First-principles data

Calculations on AgCuHgSnSe4 in I-4 with r2SCAN+rVV10 yield an energy relative to competing phases of 8 meV atom⁻¹ and a cohesive energy (E_coh) of 3.09 eV per atom.

Calculations on CaCd2P2 (calcium cadmium phosphide) in No. 164 with HSE06 yield a computed energy gap of 1.65 eV. Measurements on it find a band gap of 1.58 eV (powder, photoluminescence).

With HSEsol, we obtain for Tl8Sn8SbP7S32 in No. 1 a computed energy gap of 2.11 eV.

Calculations on Sc2In2N (scandium indium nitride) in No. 166 with r2SCAN+rVV10 yield an E_f of -1.08 eV per atom.

With r2SCAN, we obtain for a C15 TmIr2(100) slab a surface formation energy of 2.17 J/m².

With r2SCAN, we obtain for α-mercury(II) sulfide an ε_∞ (r2SCAN) of 7.63. Experimentally, HgS (P3221) has an electronic permittivity of 6.3 (α, in the basal plane).

Calculations on Mg2ZnSe2S in No. 36 with r2SCANh yield a net magnetization of 0.00 Bohr magnetons per atom.

Calculations on Ag2MgSiS4 in No. 7 with HSE06+D3 yield an E_f of -0.77 eV per atom.